Simulation summary

r²SCAN+rVV10 run on CaTeI in P4/nmm finished: cell volume per atom = 32.1 Å³ per atom
r2SCAN meta-GGA run on Na2PdAs2 in No. 63 finished: optical dielectric constant = 12.44, min. optical phonon freq. (Γ point) = 21 1/cm, highest phonon frequency at Γ with the non-analytical term correction = 297 1/cm
r²SCAN+rVV10 run on sodium metazirconate (Na2ZrO3) in No. 12 finished: ΔEf = -2.85 eV atom⁻¹ [experiment: Na2ZrO3 (C2/c): formation enthalpy = -1686 kJ/mol (powder, 298.15 K, hydrofluoric-acid solution calorimetry)]
r2SCAN meta-GGA run on lutetium orthoaluminate (LuAlO3) in No. 161 finished: cell volume per atom = 10.0 Å³ per atom
r2SCAN meta-GGA run on SrCuSi in No. 187 finished: cell volume per atom = 22.6 Å³ per atom
r2SCAN meta-GGA run on zircon-type neodymium orthovanadate finished: lattice contribution to the thermal conductivity at 300 K, maximized over direction (Boltzmann equation, r2SCAN functional) = 11.07 W/(m·K), phonon mean-free-path at a normalised accumulated thermal conductivity of 0.5 at 300 K (Peierls–Boltzmann equation, r²SCAN) = 46.1 nm, mean κ_lat at 300 K with no phonon–isotope scattering (r2SCAN phonon BTE) = 9.30 W/(m·K), four-phonon (4ph) share of scattering among the phonons responsible for heat transport at 300 K from the Peierls–Boltzmann equation in r2SCAN = 7 %
r2SCAN meta-GGA run on ThRhSb in No. 186 finished: magnetic moment per atom = 0.00 Bohr magnetons per atom
r2SCAN meta-GGA run on marcasite-type RuTe2 in Pnnm (remark: without LO-TO splitting) finished: ω_max(Γ) = 236 1/cm [experiment: RuTe2 (Pa-3): highest zone-centre phonon = 247 cm⁻¹ (single crystal, 80 K, far-infrared reflectance peak)]
r²SCAN+U run on LiNiF2 in No. 141 finished: cell volume per atom = 10.1 Å³ per atom
r2SCAN meta-GGA run on AgBiO2 in No. 166 finished: cell volume per atom = 18.4 Å³ per atom
r²SCAN+rVV10 run on BaZnSb8 in P4/nmm finished: cell volume per atom = 29.3 Å³ per atom
r2SCAN meta-GGA run on Cu2AuPSe4 in Pmn21 finished: calculated density = 6.45 g/cm^3, formation energy with respect to competing phases = 59 meV/atom, E_coh = 3.21 eV atom⁻¹
r2SCAN meta-GGA run on NaLu2CuO4 in No. 164 finished: calculated smallest valence-to-conduction band separation at the same k-point = 3.26 eV
r²SCAN+rVV10 run on Hg2CdCl2F4 in P-3m1 finished: ΔEf = -1.67 eV atom⁻¹
HSE06+D3 run on Li2(NH2)Br in No. 35 finished: calculated smallest valence-to-conduction band separation at the same k-point = 5.41 eV, calculated density = 2.56 g/cm^3, formation energy with respect to competing phases = 53 meV/atom
r²SCAN+rVV10 run on BaSr2Cd3Sb4 in No. 122 finished: calculated density = 6.24 g/cm^3, E_coh = 2.87 eV atom⁻¹